First-principles data

K substituting for Ba in Ba2IrCuO6 [I4/m] (1 in 6) was studied in r2SCAN meta-GGA (remark: not the ground state), where its lattice parameter a equals 5.512 Å, its lattice parameter c equals 8.681 Å, its average distance from the impurity site to the 12 nearest atoms equals 2.884 Å and its lattice volume change on a per-atom basis equals -0.763 %.
A Sb_Si center (site 1 of 2) in y-YDS (1/8 substitution) was studied in r2SCAN meta-GGA, where its lattice parameter a equals 5.102 Å, its b-axis length equals 8.139 Å, its lattice parameter c equals 7.314 Å, its average distance from the impurity site to the 4 nearest atoms equals 1.960 Å and its lattice volume change on a per-atom basis equals 1.557 %.
A Be_Ga center (site 2 of 2) in CaGa4O7 [#15] (1/8 substitution) was studied in r2SCAN meta-GGA, where its lattice parameter a equals 12.94 Å, its b-axis length equals 9.070 Å, its lattice parameter c equals 5.531 Å, its average distance from the impurity site to the 4 nearest atoms equals 1.664 Å and its lattice volume change on a per-atom basis equals -3.253 %.
Within r2SCAN meta-GGA, a C_N center in BCaNPd [#129] (1/8 substitution) is found to have a lattice parameter a of 3.766 Å, a lattice parameter c of 7.639 Å, an average distance from the impurity site to its closest neighbour of 1.428 Å and a lattice volume change on a per-atom basis of 0.699 %.
Within r2SCAN meta-GGA, Ga5RhZr3 [#189] is found to have a lattice parameter a of 6.642 Å, a lattice parameter c of 4.048 Å, a density ρ of 7.786 g/cm^3, an average nearest-neighbor distance of 2.622 Å and a minimum atomic pair distance r_min of 2.556 Å.
Within r2SCAN meta-GGA, an Al_Ga center in BaGa2MgZn [#119] (dopant: Al, 25%) is found to have a lattice parameter a of 4.608 Å, a lattice parameter c of 11.29 Å, an average distance from the impurity site to the 5 nearest atoms of 2.756 Å and a lattice volume change on a per-atom basis of 1.237 %.
Within r²SCAN+D3(BJ), ordered Sn0.5Ge0.5S0.25Se1.75 [#156] is found to have a lattice parameter a of 3.692 Å and a lattice parameter c of 24.50 Å.
A Zn_Au center (8-fold site) in Ag2Au9Sr3 [#12] (1/18 substitution) was studied in r2SCAN meta-GGA, where its lattice parameter a equals 14.64 Å, its b-axis length equals 9.673 Å, its lattice parameter c equals 4.630 Å, its average distance from the impurity site to the 8 nearest atoms equals 2.749 Å and its lattice volume change on a per-atom basis equals -0.699 %.
Within r2SCAN meta-GGA, a Sb_Au center in bcc gold (1/32 substitution) is found to have a lattice parameter a of 3.291 Å, an average distance from the impurity site to the 8 nearest atoms of 2.884 Å and a lattice volume change on a per-atom basis of 1.121 %.
A (100)-oriented film of In2Pd2Zn (with a thickness of about 10 Å, orientation given in the ordered crystal's own axes) was studied in DFT (PBEsol), where its lattice parameter a equals 3.724 Å, its b-axis length equals 6.884 Å, its average nearest-neighbor distance equals 2.644 Å and its thickness excluding van der Waals radii equals 9.137 Å.
A Se_Zn center in stannite-type copper zinc tin sulfide (1/4 substitution) was studied in HSE06 hybrid DFT, where its lattice parameter a equals 5.495 Å, its lattice parameter c equals 10.94 Å, its average distance from the impurity site to the 4 nearest atoms equals 2.660 Å and its lattice volume change on a per-atom basis equals 2.219 %.
A Cd_Zn center in O8Si3Zn2 [#12] (1/6 substitution) was studied in HSE06 hybrid DFT, where its lattice parameter a equals 12.42 Å, its b-axis length equals 2.758 Å, its lattice parameter c equals 9.255 Å, its average distance from the impurity site to the 4 nearest atoms equals 2.082 Å and its lattice volume change on a per-atom basis equals 1.665 %.
A15 IrMo3 was studied in r2SCAN meta-GGA, where its lattice parameter a equals 4.974 Å. In the lab, it shows a = 4.972 Å (Cr3Si type).
Within HSE06 hybrid DFT, Cl substituting for F (site 3 of 3) in CaVF5 [C2/c] (1 in 20) is found to have a lattice parameter a of 9.253 Å, a b-axis length of 6.476 Å, a lattice parameter c of 7.675 Å, an average distance from the impurity site to its closest neighbour of 2.300 Å and a lattice volume change on a per-atom basis of 2.118 %.
Within DFT (PBEsol), a Mo_Nb center in double perovskite strontium aluminum niobate (1/4 substitution) is found to have a lattice parameter a of 7.753 Å, an average distance from the impurity site to the 6 nearest atoms of 1.957 Å and a lattice volume change on a per-atom basis of -0.481 %.
CaNbO3 [#62] was studied in r2SCAN meta-GGA, where its lattice parameter a equals 5.652 Å, its b-axis length equals 7.876 Å, its lattice parameter c equals 5.493 Å, its density ρ equals 4.916 g/cm^3, its average nearest-neighbor distance equals 2.098 Å and its minimum atomic pair distance r_min equals 2.028 Å.
HfRh3 [#221] was studied in r2SCAN meta-GGA, where its lattice parameter a equals 3.913 Å, its density ρ equals 13.50 g/cm^3, its average nearest-neighbor distance equals 2.767 Å and its average distance from Hf to its 12 nearest neighbors equals 2.767 Å. Experiment gives it a = 3.911 Å (diffraction).
Within r2SCAN meta-GGA, Ga2La3Rh18Si10 [#5] (near configuration) is found to have a lattice parameter a of 10.40 Å, a b-axis length of 12.17 Å, a lattice parameter c of 8.018 Å and a minimum Ga–Ga separation of 2.700 Å.
A H_O center in cubic perovskite BZO (1/24 substitution) was studied in r2SCAN meta-GGA, where its lattice parameter a equals 4.208 Å, its average distance from the impurity site to the 2 nearest atoms equals 2.184 Å and its lattice volume change on a per-atom basis equals 0.184 %.
A Si_C center (site 2 of 2) in C3GaHf4 [#194] (1/18 substitution) was studied in r2SCAN meta-GGA, where its lattice parameter a equals 3.320 Å, its lattice parameter c equals 24.56 Å, its average distance from the impurity site to the 6 nearest atoms equals 2.492 Å and its lattice volume change on a per-atom basis equals 1.846 %.
Within r2SCAN meta-GGA, CHf3N6Zr4 [#1] is found to have a lattice parameter a of 3.233 Å, a b-axis length of 5.614 Å and a lattice parameter c of 9.722 Å.
A Cd_Ga center in CuGaSe4Si [#82] (1/5 substitution) was studied in r2SCAN meta-GGA, where its lattice parameter a equals 5.666 Å, its lattice parameter c equals 10.31 Å, its average distance from the impurity site to the 4 nearest atoms equals 2.623 Å and its lattice volume change on a per-atom basis equals 1.644 %.
K2YBiS4 [P2/m] was studied in r2SCAN meta-GGA, where its lattice parameter a equals 7.114 Å, its b-axis length equals 4.083 Å and its lattice parameter c equals 7.691 Å.
Within DFT (PBEsol), HfTiFeIr [F-43m] is found to have a lattice parameter a of 6.224 Å, a density ρ of 13.07 g/cm^3, an average nearest-neighbor distance of 2.695 Å and a minimum atomic pair distance r_min of 2.695 Å.
An O_N center (site 5 of 7) in Ga2InN7Sc4 [#107] (dopant: O, 7.14%) was studied in r2SCAN meta-GGA, where its lattice parameter a equals 3.168 Å, its lattice parameter c equals 31.31 Å, its average distance from the impurity site to the 6 nearest atoms equals 2.318 Å and its lattice volume change on a per-atom basis equals 0.488 %.
A Ga_V center in tetragonal O4V2Zn (1/8 substitution) was studied in DFT (PBEsol), where its lattice parameter a equals 5.858 Å, its lattice parameter c equals 8.330 Å, its average distance from the impurity site to the 6 nearest atoms equals 1.990 Å and its lattice volume change on a per-atom basis equals 0.034 %.
A Ta_V center in pyrochlore O7V2Y2 (1/8 substitution) was studied in r2SCAN meta-GGA, where its lattice parameter a equals 10.05 Å, its average distance from the impurity site to the 6 nearest atoms equals 1.977 Å and its lattice volume change on a per-atom basis equals 1.663 %.
Within r2SCAN meta-GGA, La3LuO6 [#6] is found to have a lattice parameter a of 6.056 Å, a b-axis length of 3.915 Å and a lattice parameter c of 6.589 Å.
Lu3TaO7 [C2221] was studied in HSE06 hybrid DFT, where its lattice parameter a equals 7.465 Å, its b-axis length equals 10.35 Å and its lattice parameter c equals 7.316 Å.
Within r2SCAN meta-GGA, barium cobalt tantalate [#164] is found to have a lattice parameter a of 5.771 Å and a lattice parameter c of 7.112 Å. In the lab, Ba3CoTa2O9 (P-3m1) shows a = 5.775, c = 7.091 Å (hexagonal (trigonal) triple perovskite, 300 K, powder XRD).
Within r2SCAN meta-GGA, AgInS4Sb [#74] is found to have a lattice parameter a of 7.622 Å, a b-axis length of 7.694 Å, a lattice parameter c of 11.08 Å, a density ρ of 4.833 g/cm^3, an average nearest-neighbor distance of 2.541 Å and an average distance from Ag to its 4 nearest neighbors of 2.506 Å.
Within r2SCAN meta-GGA, P4Sr [#14] is found to have a lattice parameter a of 6.074 Å, a b-axis length of 5.330 Å and a lattice parameter c of 7.936 Å.